First-principles data

r²SCAN+SOC run on CaGe (space group Cmcm) finished: density of states N(E) averaged over approximately E_F ± 0.2 eV = 0.365 states/eV per atom
HSE06 run on TlSnF3 (space group R-3) finished: calculated E_g (direct) = 4.468 eV
rev-vdW-DF2 run on 3R-WS2 (space group R3m), at 1.5 GPa finished: atomic volume = 17 Å^3/atom [experimental value: WS2 (R3m) at ambient pressure: volume = 17.74 Å³/atom (diffraction)]
rev-vdW-DF2 run on GeO (space group Pmn21) finished: wavenumber of the lowest-lying optical phonon at the Brillouin zone centre (negative if imaginary) = 92.66 cm⁻¹, lattice thermal conductivity at 300 K, averaged over x, y and z = 7.974 W/mK, mean κ_lat of the monoisotopic crystal at T = 300 K = 8.121 W/mK
r2SCAN run on BeTe2Zn (space group Pmn21), under uniaxial strain of +1.2% in the [001] direction finished: calculated band-gap energy = 2.3 eV
optB88-vdW run on B6ScV2 (space group P6/mmm) finished: atomic volume = 8 Å^3/atom
HSE06 run on AuGa (space group Pnma) (remark: doubtful: it relaxed to a cell whose proportions differ from the given one's by over 8%; without LO-TO splitting) finished: highest optical phonon frequency at Γ = 201 cm⁻¹
r2SCAN run on ilmenite-type NaNbO3 (space group R-3) finished: atomic volume = 13 Å^3/atom [experimental value: volume = 12.83 Å³/atom (diffraction)]
r2SCAN run on AlInN4Sc2 (space group R-3m) finished: m_e* = 0.54 mₑ
SevenNet-0 (machine-learned potential) run on fergusonite LaNbO4 (space group C2/c) (remark: doubtful) finished: atomic volume = 15 Å^3/atom [experimental value: volume = 13.85 Å³/atom (diffraction)]
r²SCAN+D3(BJ) run on FH4Li5 (space group R-3m) (remark: without LO-TO splitting) finished: highest optical phonon frequency at Γ = 1181 cm⁻¹
optB88-vdW run on AlGa2PSb2 (space group P3m1) finished: atomic volume = 27 Å^3/atom
LDA run on As2In4NP (space group R3m), under uniaxial strain of +2% in the [1-100] direction finished: density of states N(E) averaged over approximately E_F ± 0.2 eV = 0.093 states/eV per atom, strain energy = 2.052 meV/atom, uniaxial normal stress (compression negative) = 1.410 GPa
r²SCAN+D3(BJ)-ATM+SOC run on B3CMo6 (space group Amm2), (001) biaxial strain, ε = -1% finished: atomic volume = 11 Å^3/atom
PBEsol run on AlHfPd2 (space group P4/mmm) finished: bulk modulus B = 165 GPa
r2SCAN run on GaPt10Sn (space group P-1) finished: atomic volume = 16 Å^3/atom
PET-OMAD-S (machine-learned potential) run on L12 Ti3Al (space group Pm-3m) finished: Debye temperature from elastic wave velocities = 421.2 K [experimental value: Ti3Al (P63/mmc): Debye temperature = 495 K (polycrystal, calorimetric, specific heat)]
B1WC run on Al2As3Ga (space group I-4m2), P = 1 GPa finished: calculated band-gap energy = 2.1 eV
MVS run on Ca2Cu4Te3Se (space group Cm) finished: hole effective mass (harmonic mean over directions) = 0.378 mₑ
HLE17 run on CdMgPbSe4Zn (space group I-4) finished: m_e* = 0.48 mₑ
HSE06 run on Al3CuGaInO8 (space group R3m) (remark: doubtful: it includes the strain energy of another functional's geometry) finished: ΔH_f = -2.4 eV/atom
HSE06 run on BaBrSe (space group Immm), under uniaxial strain of -4.5% in the [010] direction finished: calculated band-gap energy = 2.4 eV
LDA run on In6Pt (space group P4/mmm) (remark: doubtful: it includes the strain energy of another functional's geometry) finished: ΔH_f = -0.1 eV/atom
BEEF-vdW run on Al2Co2NiPt (space group P4mm) finished: elastic constant C13 = 154.7 GPa, elastic constant C33 = 216.0 GPa, elastic constant C44 = 132.5 GPa, highest spin moment of any atom = 1.328 μ_B, VRH Poisson's ratio = 0.294, longitudinal wave speed c_L in a polycrystal = 5.517 km s⁻¹
PBEsol run on Al3As4In2P (space group I-4m2) (remark: doubtful) finished: one-third of the trace of the high-frequency dielectric tensor = 10.92, polarization-averaged long-wavelength refractive index = 3.304
optB88-vdW run on HfSeTe (space group P3m1), (0001) biaxial strain, ε = +3% (remark: without LO-TO splitting) finished: highest optical phonon frequency at Γ = 176 cm⁻¹
PBEsol run on Au2CoO2S2Sr2 (space group I4/mmm) finished: magnetic moment per atom = 0.2 Bohr magnetons per atom
PBEsol run on ordered Mg0.5Zn0.5S (space group R3m), fixed MgZnSe2 cell finished: calculated band-gap energy = 1.8 eV
HSE06 run on As2Ga7P2Sb3 (space group I-4m2), fixed In7P2As2Sb3 cell finished: calculated band-gap energy = 0.0 eV
Stillinger-Weber (force field) run on Cd7S4SeTe2 (space group Imm2) finished: bulk modulus B = 54 GPa
HSE06 run on Ga5As4Sb (space group I-4), on the lattice of In5As4Sb finished: calculated band-gap energy = 0.0 eV
RS-DDH run on Al3BN4 (space group P-43m), P = 3 GPa finished: calculated band-gap energy = 5.2 eV